* AgPb4O4Cl (P4/n), (001)-plane biaxial strain: -2.25%: rev-vdW-DF2 lattice constant a 8.067 Å, lattice constant c 6.368 Å, density 8.303 g/cm³, mean distance to the nearest neighbour 2.288 Å, shortest distance from Pb to its first shell of neighbours 2.231 Å, longest distance from Pb to its first shell of neighbours 2.291 Å [observed: unstrained AgPb4O4Cl (P4/n): a = 8.197, c = 6.257 Å (diffraction)]
* CuC5N3H4S (P21), at 6 GPa: r2SCAN+D3(BJ) lattice constant a 3.411 Å, lattice constant b 10.15 Å, lattice constant c 7.740 Å, density 2.567 g/cm³, mean distance to the nearest neighbour 1.222 Å, shortest distance from S to its first shell of neighbours 1.621 Å
* RuNiGe2 (P21): DFT (PBE) lattice constant a 4.755 Å, lattice constant b 4.831 Å, lattice constant c 4.811 Å, density 9.168 g/cm³, mean distance to the nearest neighbour 2.445 Å, β of the conventional cell 90.14 °
* La4MnFe3Si4 (P-4m2): DFT (PBEsol) lattice constant a 4.061 Å, lattice constant c 14.03 Å, density 6.393 g/cm³, mean distance to the nearest neighbour 2.546 Å, shortest distance from Fe to its first shell of neighbours 2.310 Å, longest distance from Fe to its first shell of neighbours 2.332 Å
* Hf2Nb (P-3m1), at 1 GPa: DFT (PBE) lattice constant a 3.210 Å, lattice constant c 14.25 Å, density 11.75 g/cm³, mean distance to the nearest neighbour 2.937 Å
* ordered Mg0.5Zn0.5HfO3 (R3), (11-20)-plane biaxial strain: -0.5%: r2SCAN meta-GGA lattice constant a 5.243 Å, lattice constant c 14.16 Å, density 7.983 g/cm³, mean distance to the nearest neighbour 2.016 Å, shortest distance from O to its first shell of neighbours 2.006 Å, longest distance from O to its first shell of neighbours 2.372 Å
* YGa2AlN4 (Pm), +1.6% uniaxial strain along [100]: DFT (PBEsol) lattice constant a 5.281 Å, lattice constant b 3.293 Å, lattice constant c 5.819 Å, density 5.110 g/cm³, mean distance to the nearest neighbour 1.947 Å, shortest distance from N to its first shell of neighbours 1.842 Å
* PbCdSeTe (R3m): DFT (PBE) lattice constant a 4.353 Å, lattice constant c 21.25 Å, density 7.518 g/cm³, mean distance to the nearest neighbour 3.000 Å, shortest distance from Se to its first shell of neighbours 2.920 Å, longest distance from Se to its first shell of neighbours 3.112 Å